Calculated properties

As1 Ga3 P2 (space group P3m1, No. 156) was studied in LDA, where its elastic constant C33 equals 174.0 GPa, its elastic constant C44 equals 46.65 GPa, its Poisson's ratio (Hill average) equals 0.241, its Vickers hardness (empirical estimate) equals 7.951 GPa, its longitudinal speed of sound in a polycrystal equals 5.751 km/s and its transverse speed of sound in a polycrystal equals 3.359 km/s.

Al1 N4 Y3 (space group R-3m, No. 166) (same cell size and shape as Y3ScN4) was studied in LDA, where its elastic constant C33 equals 339.9 GPa and its elastic constant C44 equals 86.75 GPa.

2H delafossite CuAlO2 was studied in PBEsol, where its elastic constant C33 equals 579.4 GPa, its elastic constant C44 equals 39.39 GPa, its Poisson's ratio (Hill average) equals 0.302, its longitudinal speed of sound in a polycrystal equals 7.550 km/s, its transverse speed of sound in a polycrystal equals 4.023 km/s and its elastic Debye temperature equals 623.1 K.

In4 S1 Se2 Te1 (space group P3m1, No. 156) was studied in PBE+D3(BJ), where its elastic constant C33 equals 33.67 GPa and its elastic constant C44 equals 10.65 GPa.

Within PBEsol+D3(BJ)-ATM, Hf2 K1 La1 O6 (space group P4/mmm, No. 123) is found to have an elastic constant C33 of 383.4 GPa, an elastic constant C44 of 74.56 GPa, a Poisson's ratio (Hill average) of 0.273, a longitudinal speed of sound in a polycrystal of 6.311 km/s, a transverse speed of sound in a polycrystal of 3.526 km/s and an elastic Debye temperature of 490.9 K.

wurtzite LiBr (space group P63mc) was studied in PBEsol, where its elastic constant C33 equals 29.09 GPa, its elastic constant C44 equals 6.13 GPa, its Poisson's ratio (Hill average) equals 0.367, its longitudinal speed of sound in a polycrystal equals 3.134 km/s, its transverse speed of sound in a polycrystal equals 1.435 km/s and its elastic Debye temperature equals 165.8 K. As measured, LiBr (Fm-3m) has a Poisson's ratio of 0.267 (single crystal, 300 K). As measured, LiBr (NaCl structure, Fm-3m) has a Debye temperature of 246.8 K (from elastic constants, zero pressure). As measured, LiBr (rock salt, Fm-3m) has a longitudinal speed of sound of 3.613 km/s (300 K, Hill average of single-crystal elastic constants, ultrasonic pulse) and a transverse speed of sound of 2.059 km/s (300 K, Hill average of single-crystal elastic constants, ultrasonic pulse).

Cu2 In1 O4 Sc1 (space group P-3m1, No. 164) (same cell size and shape as Cu2InAlO4) was studied in PBE, where its elastic constant C33 equals 466.4 GPa, its elastic constant C44 equals 8.58 GPa and its Poisson's ratio (Hill average) equals 0.412.

Ga1 N4 Sc3 (space group R-3m, No. 166) was studied in PBEsol, where its elastic constant C33 equals 433.3 GPa and its elastic constant C44 equals 108.4 GPa.

Within rVV10, Mo1 Te4 W1 (space group P-6m2, No. 187) is found to have an elastic constant C33 of 50.24 GPa, an elastic constant C44 of 16.74 GPa and a Poisson's ratio (Hill average) of 0.222.

O2 Pd1 Sr1 (space group P4/mmm, No. 123) (same cell size and shape as BaPdO2) was studied in PBEsol, where its elastic constant C33 equals 91.79 GPa, its elastic constant C44 equals 20.71 GPa, its Poisson's ratio (Hill average) equals 0.279, its longitudinal speed of sound in a polycrystal equals 4.570 km/s, its transverse speed of sound in a polycrystal equals 2.530 km/s and its elastic Debye temperature equals 335.2 K.

Within PBE, Al1 Cu2 Ga1 O4 (space group P-3m1, No. 164) is found to have an elastic constant C33 of 485.6 GPa, an elastic constant C44 of 33.77 GPa, a Poisson's ratio (Hill average) of 0.313, a longitudinal speed of sound in a polycrystal of 6.724 km/s, a transverse speed of sound in a polycrystal of 3.509 km/s and an elastic Debye temperature of 528.0 K.

hexagonal WC (space group P-6m2, No. 187) (same cell size and shape as WN) was studied in PBEsol, where its elastic constant C33 equals 974.5 GPa, its elastic constant C44 equals 338.1 GPa, its Poisson's ratio (Hill average) equals 0.214, its longitudinal speed of sound in a polycrystal equals 7.358 km/s, its transverse speed of sound in a polycrystal equals 4.436 km/s and its elastic Debye temperature equals 675.6 K. Measurements on unstrained WC (P-6m2) find a C33 of 972 GPa (single crystal), a C44 of 328 GPa (single crystal), a Poisson's ratio of 0.22 (298 K), a longitudinal speed of sound of 7.04 km/s (ceramic, hot-pressed, 2.8 wt% W2C, about 1% porosity), a transverse speed of sound of 3980 m/s and a Debye temperature of 453 K.

C2 Ge2 Si3 Sn1 (space group P3m1, No. 156) was studied in GFN1-xTB (tight binding), where its elastic constant C33 equals 202.0 GPa, its elastic constant C44 equals 33.70 GPa, its Poisson's ratio (Hill average) equals 0.327, its Vickers hardness (empirical estimate) equals 5.840 GPa, its longitudinal speed of sound in a polycrystal equals 5.842 km/s and its transverse speed of sound in a polycrystal equals 2.963 km/s.

Cd2 Te3 Zn1 (space group I-4m2, No. 119) was studied in r²SCAN, where its elastic constant C33 equals 58.72 GPa, its elastic constant C44 equals 22.93 GPa, its Poisson's ratio (Hill average) equals 0.325, its longitudinal speed of sound in a polycrystal equals 3.406 km/s, its transverse speed of sound in a polycrystal equals 1.734 km/s and its elastic Debye temperature equals 180.9 K.

wurtzite GaP (space group P63mc) was studied in PBE, where its elastic constant C33 equals 174.1 GPa, its elastic constant C44 equals 41.57 GPa, its Poisson's ratio (Hill average) equals 0.227, its Vickers hardness (empirical estimate) equals 7.632 GPa, its longitudinal speed of sound in a polycrystal equals 5.977 km/s and its transverse speed of sound in a polycrystal equals 3.551 km/s. Experiment gives GaP (F-43m) a Poisson's ratio of 0.31 (single crystal), a nanoindentation hardness of 12.5 GPa, a longitudinal speed of sound of 6.32 km/s (298 K) and a transverse speed of sound of 3.75 km/s.

Within LDA, wurtzite ZnO (space group P63mc) is found to have an elastic constant C33 of 232.8 GPa and an elastic constant C44 of 37.22 GPa. Experimentally, ZnO (P63mc) has a C33 of 210.9 GPa (single crystal, 300 K) and a C44 of 42.5 GPa (hexagonal, single crystal, 293 K).

Within PBE, Al1 Ga1 N2 (space group P3m1, No. 156) is found to have an elastic constant C33 of 367.4 GPa, an elastic constant C44 of 96.95 GPa, a Poisson's ratio (Hill average) of 0.246, a Vickers hardness (empirical estimate) of 16.92 GPa, a longitudinal speed of sound in a polycrystal of 8.485 km/s and a transverse speed of sound in a polycrystal of 4.923 km/s.

Within r²SCAN, As1 In3 P2 (space group P3m1, No. 156) is found to have an elastic constant C33 of 122.7 GPa, an elastic constant C44 of 28.33 GPa, a Poisson's ratio (Hill average) of 0.285, a Vickers hardness (empirical estimate) of 4.891 GPa, a longitudinal speed of sound in a polycrystal of 4.642 km/s and a transverse speed of sound in a polycrystal of 2.545 km/s.

Within LDA, Cr1 Mo1 N4 W2 (space group P-3m1, No. 164) (remark: doubtful) is found to have an elastic constant C33 of 859.5 GPa, an elastic constant C44 of 258.9 GPa, a Poisson's ratio (Hill average) of 0.244, a longitudinal speed of sound in a polycrystal of 7.704 km/s, a transverse speed of sound in a polycrystal of 4.485 km/s and an elastic Debye temperature of 702.6 K.

S1 Se1 Zr1 (space group P3m1, No. 156) was studied in rev-vdW-DF2, where its elastic constant C33 equals 42.29 GPa and its elastic constant C44 equals 12.13 GPa.

Within PBE+D3(BJ), Cl1 Mg2 P1 (space group R3m, No. 160) is found to have an elastic constant C33 of 33.51 GPa, an elastic constant C44 of 11.32 GPa and a Poisson's ratio (Hill average) of 0.348.

Within PBEsol, Br1 Cl1 Na2 (space group R-3m, No. 166) is found to have an elastic constant C33 of 37.15 GPa, an elastic constant C44 of 17.22 GPa, a Poisson's ratio (Hill average) of 0.263, a longitudinal speed of sound in a polycrystal of 3.888 km/s, a transverse speed of sound in a polycrystal of 2.206 km/s and an elastic Debye temperature of 252.6 K.

S (space group P3221, No. 154) was studied in PBE, where its elastic constant C33 equals 92.67 GPa, its elastic constant C44 equals 0.80 GPa and its Poisson's ratio (Hill average) equals 0.252. Measurements on S (amorphous, glassy) find a Poisson's ratio of 0.379 (273 K).

Within PBE, Cu2 Ga1 In1 O4 (space group P-3m1, No. 164) is found to have an elastic constant C33 of 367.7 GPa, an elastic constant C44 of 23.17 GPa, a Poisson's ratio (Hill average) of 0.355, a longitudinal speed of sound in a polycrystal of 5.534 km/s, a transverse speed of sound in a polycrystal of 2.622 km/s and an elastic Debye temperature of 374.9 K.

Within PBEsol, Al1 Ga3 In2 P6 (space group P3m1, No. 156) (same cell size and shape as In2Ga3AlAs6) is found to have an elastic constant C33 of 110.4 GPa, an elastic constant C44 of 34.92 GPa, a Poisson's ratio (Hill average) of 0.163, a longitudinal speed of sound in a polycrystal of 5.096 km/s, a transverse speed of sound in a polycrystal of 3.232 km/s and an elastic Debye temperature of 364.3 K.

Within PBEsol, Al1 As3 Ga1 In1 (space group P3m1, No. 156) is found to have an elastic constant C33 of 129.5 GPa, an elastic constant C44 of 30.81 GPa, a Poisson's ratio (Hill average) of 0.271, a Vickers hardness (empirical estimate) of 5.281 GPa, a longitudinal speed of sound in a polycrystal of 4.755 km/s and a transverse speed of sound in a polycrystal of 2.667 km/s.

Within LDA, hcp Ag (space group P63/mmc, No. 194) is found to have an elastic constant C33 of 211.8 GPa, an elastic constant C44 of 30.04 GPa, a Poisson's ratio (Hill average) of 0.367, a longitudinal speed of sound in a polycrystal of 4.127 km/s, a transverse speed of sound in a polycrystal of 1.891 km/s and an elastic Debye temperature of 250.1 K. In the lab, Ag (Fm-3m) shows a transverse speed of sound of 1610 m/s (298 K). In the lab, Ag (fcc) shows a longitudinal speed of sound of 3650 m/s (mode not stated in source). In the lab, Ag (fcc, Fm-3m) shows a Poisson's ratio of 0.38 and a Debye temperature of 225 K (bulk value).

Within GFN1-xTB (tight binding), As1 B1 (space group P-6m2, No. 187) is found to have an elastic constant C33 of 23.25 GPa and an elastic constant C44 of 1.67 GPa.

Within PBE, Ba1 Li2 Se2 (space group I4/mmm, No. 139) is found to have an elastic constant C33 of 67.26 GPa, an elastic constant C44 of 16.65 GPa, a Poisson's ratio (Hill average) of 0.259, a longitudinal speed of sound in a polycrystal of 3.871 km/s, a transverse speed of sound in a polycrystal of 2.207 km/s and an elastic Debye temperature of 255.7 K.

Within optB88-vdW, Mo3 Te8 W1 (space group P-6m2, No. 187) is found to have an elastic constant C33 of 40.27 GPa and an elastic constant C44 of 13.03 GPa.

Within PBE, I1 La1 S4 Ti2 (space group P4/mmm, No. 123) is found to have an elastic constant C33 of 69.50 GPa and an elastic constant C44 of 15.79 GPa.

Within PBE, InAlSb2 (space group P-4m2) (on the lattice of GaAlSb2) is found to have an elastic constant C33 of 84.17 GPa, an elastic constant C44 of 31.52 GPa, a Poisson's ratio (Hill average) of 0.336, a longitudinal speed of sound in a polycrystal of 4.277 km/s, a transverse speed of sound in a polycrystal of 2.123 km/s and an elastic Debye temperature of 228.4 K.